Simulation summary

formula & space group & system & theory & remark & result & expt. \\
\hline
ordered Hf0.75Zr0.25O2 & P1 & +1.5% (001) biaxial strain, out-of-plane dimension fixed & HSE06@PBE & - & computed electronic band gap 5.99 eV & - \\
SnPb3Br8 & P-6m2 & - & rev-vdW-DF2 & - & calculated density 5.006 g/cm³; mean distance to the closest neighbouring atom 3.055 Å; lattice constant a 4.190 Å; unit cell dimension c 30.11 Å; average distance from the Pb site to its 6 nearest neighbors 3.060 Å & - \\
CuBiS3 & R-3c & pressurized to 6 GPa & PBE+D3 & - & volume per atom 18.9 Å³/atom & - \\
Mg2ZnO3 & P-3m1 & +2% uniaxial deformation along [0001], cell otherwise fixed & rigid-ion Morse (force field) & without LO-TO splitting & highest Γ-point phonon frequency 693 1/cm & - \\
MoSe2 & - & 2D sheet & LAK & without LO-TO splitting & highest Γ-point phonon frequency 350 1/cm & - \\
Li2Cr3O7 & P21/m & - & DFT-r2SCAN & - & highest spin moment of any atom 2.190 μB & - \\
TiSn3S3Se5 & P3m1 & +1% (0001) biaxial strain & PBE+D3(BJ) & - & computed electronic band gap 0.22 eV & - \\
LiAgClBr & P4/mmm & - & DFT-PBEsol & - & bulk modulus 43 GPa & - \\
Sr2AlTaO6 & P4/mmm & -0.75% (110) biaxial strain & DFT-PBEsol & - & volume per atom 11.9 Å³/atom & - \\
PbSnO2 & P4mm & - & PBE+D3(BJ) & - & ΔE vs. Pmma order -3.320 meV/atom & - \\
ordered Ga0.5Al0.5P0.375As0.625 & Pm & - & DFT-PBEsol & - & lattice constant a 6.825 Å; lattice parameter b 3.938 Å; unit cell dimension c 12.96 Å; calculated density 4.072 g/cm³; mean distance to the closest neighbouring atom 2.397 Å; lattice parameter β (conventional cell) 90.00 deg & - \\
HfCr2Ta3N6 & Pmm2 & - & MACE-MPA-0 (machine-learned potential) & without LO-TO splitting & highest Γ-point phonon frequency 539 1/cm & - \\
Cr2S3 & R-3 & +1.6% strain applied along the [0001] axis & DFT (LDA) & - & average lateral strain -0.455 % & - \\
ordered NaTa0.5Nb0.5O3 & P4/mmm & - & DFT-PBE & doubtful & orientationally averaged effective hole mass (harmonic average) 1.705 m0 & - \\
Pb2CGe & R3m & - & PET-MAD-S 1.6 (machine-learned potential) & - & formation energy from the elements 0.97 eV per atom & - \\
ordered In0.5Ga0.5Se & P-3m1 & - & optB88-vdW & - & formation energy from the elements -0.53 eV per atom & - \\
HfSnO4 & Cmmm & +2% uniaxial deformation along [010], cell otherwise fixed & PBE0@PBE & - & computed direct gap Eg,dir 4.811 eV & - \\
hexagonal ZnTe & P63mc & -2% strain applied along the [0001] axis & bond-order (force field) & - & volume per atom 27.2 Å³/atom & unstrained ZnTe (P63mc): volume = 27.59 Å³/atom (diffraction) \\
LaYGa2O6 & I-42m & - & DFT-r2SCAN & - & volume per atom 11.3 Å³/atom & - \\
rock-salt MgTe & - & - & DFT (LDA) & without LO-TO splitting & highest Γ-point phonon frequency 150 1/cm & MgTe (phase not stated): zone-centre TO phonon = 235 cm⁻¹ (300 K, Raman spectroscopy) \\
Si & - & - & r2SCAN+rVV10 & without LO-TO splitting & highest Γ-point phonon frequency 520 1/cm & highest zone-centre phonon = 520 cm⁻¹ (diamond cubic, single crystal, micro-Raman) \\
CeOSe & F-43m & using the CeOS cell parameters & SevenNet-0 (machine-learned potential) & - & C11 179.0 GPa; C12 101.5 GPa; C44 -3174 GPa & - \\
ordered Ge0.125Si0.875 & Pm & using the SnSi7 cell parameters & DFT-PBEsol & - & G_VRH 57.27 GPa; E_Hill 134.8 GPa; Poisson's ratio νH in the Hill approximation 0.177; longitudinal sound velocity vl (polycrystalline) 7.500 km/s; transverse elastic wave velocity in the polycrystal 4.698 km/s & - \\
CoNiGeSi & Pmc21 & -3% strain applied along the [100] axis & DFT-PBEsol & - & computed electronic band gap 0.00 eV & - \\